Computed values

| Compound | Space group | Method | Cell volume per atom [Å3/atom] | measured |
|---|---|---|---|---|
| rutile NbO2 | P42/mnm | DFT (PBEsol) | 12 | NbO2 (I41/a): volume 11.59 Å³/atom (diffraction) |